Formula; Space group; System; experiment; Functional; Remark; Average electron effective mass [m_e]
ordered Ge0.2Si0.8; #160; -; -; DFT-PBEsol; -; 0.27
Li3BiO4; #31; -; -; DFT-r2SCAN; -; 0.58
Y2Sc5InN8; #21; -; -; optB86b-vdW; -; 0.26
gamma-copper(I) iodide; #216; -; electron mass = 0.3 m_e (quoted handbook value); DFT (LDA); -; 0.14
ScInSiGeO7; P1; -; -; revPBE; -; 0.45
lithium scandium tetrafluoride (LiScF4); #166; -; -; LAK; doubtful; 7.30
LaGe2TaO8; #119; -; -; revPBE; -; 0.42
In3AlP3As; #156; -0.75% strain applied along the [0001] axis; -; GLLB-SC; -; 0.11
ordered Sb2Se1.5Te1.5; -; 2D sheet; -; DFT-r2SCAN; -; 0.14
SD-Li2PNO2; -; (010) plane strained biaxially by +3%; -; revPBE+D3(BJ); -; 0.56
Na2FeO3; #36; -; -; LDA+U; doubtful; 9.30
ordered Ge0.5Sn0.5I2; -; 2D sheet; -; PBE+D3(BJ); -; 0.26
Zr2As3NS12; Pm; -; -; DFT-PBE; -; 0.63
MoCrO6; #6; -; -; LDA+U; doubtful: it relaxed to a cell whose proportions differ from the given one's by over 8%; 1.86
MgZn5O6; #8; -3% strain applied along the [100] axis; -; DFT-PBEsol; -; 0.18
ordered Ge0.5Si0.5O2; #216; -; -; DFT (LDA); -; 0.58
WMoTe4; P-6m2; +1% biaxial strain in the (0001) plane; -; LDA+SOC; -; 0.47
Na2SO; #157; -; -; DFT (LDA); -; 0.46
LiYPCl; #160; (0001) plane strained biaxially by +1.5%; -; PBE+D3(BJ); -; 0.82
orthorhombic zinc silicon nitride; #33; -; -; DFT-PBEsol; -; 0.33
K3TaO8; I-42m; +1.5% biaxial strain in the (001) plane, other dimensions held; -; r2SCAN+D3(BJ)-ATM; -; 1.47
silica (SiO2); #40; (100) plane strained biaxially by -2%; SiO2 (amorphous): electron mass = 0.5 m_e (film, tunnelling effective mass, thermally grown thin oxide, Fowler-Nordheim tunnelling); GLLB-SC; -; 0.59
In3PAs2; #36; -; -; DFT-r2SCAN; -; 0.03
Mg3Zn3STe5; #156; -; -; PBEsol+D3(BJ); -; 0.14